Calculated properties

compound, space group, system, observed, theory, remark, result
hexagonal RhYSi, #189, -, -, r²SCAN, -, mass density 6.82 g/cc; E_hull (compound itself excluded from the hull) 76 meV atom⁻¹; energy of cohesion 5.78 eV/atom; density of states at the Fermi energy 0.27 per eV per atom
cubic AuAgK2, #225, -, -, r2SCAN+rVV10, -, mass density 5.30 g/cc; E_hull (compound itself excluded from the hull) 125 meV atom⁻¹; energy of cohesion 2.23 eV/atom; density of states at the Fermi energy 0.09 per eV per atom
tetragonal Co2CeAs2, #139, -, "saturation moment per atom 0.2 μB (single crystal, 2 K, magnetization against field)", r²SCAN, the magnetic order is undecided, largest local moment 1.19 Bohr magnetons; volume magnetization μ_0M 0.20 T; modulus of the electron spin polarization P(E_F) 33 %
tetragonal ZnRu2Li3P3, #129, spin polarisation off, -, r²SCAN, -, mass density 4.56 g/cc; energy of cohesion 3.92 eV/atom; density of states at the Fermi energy 0.169 per eV per atom
tetragonal ThBa2O4, #139, -, -, r²SCAN, -, mass density 6.69 g/cc; E_hull (compound itself excluded from the hull) 80 meV atom⁻¹; energy of cohesion 6.37 eV/atom
monoclinic Ni3O4, #12, -, -, r2SCAN+U, -, "largest local moment 1.39 Bohr magnetons; volume magnetization μ_0M 0.68 T; modulus of the electron spin polarization P(E_F) 100 %; lowest energy among non-FM spin configurations, referenced to FM 23.4 meV per magnetic atom"
monoclinic MgY4S7, #8, -, -, r²SCAN, -, computed band gap 1.35 eV
hexagonal NiScAs, #189, -, -, r²SCAN, -, net magnetization 0.00 μB per atom